1. GaY4Zn3 in R-3m, No. 166: PET-OMat-S (machine-learned potential) V/N 22.9 Å^3/atom
2. Ir2ZnGa in Cmmm: HSE06 hybrid DFT V/N 13.6 Å^3/atom
3. tetragonal palladium difluoride: SevenNet-l3i5 (machine-learned potential) (remark: doubtful: it relaxed to a cell whose proportions differ from the given one's by over 8%) V/N 14.2 Å^3/atom; vs observed: volume 13.87 Å³/atom (diffraction)
4. boron monophosphide in P6_3/mmc, No. 194: GFN1-xTB (tight binding) V/N 17.0 Å^3/atom; vs observed: BP (F-43m): volume 11.77 Å³/atom (diffraction)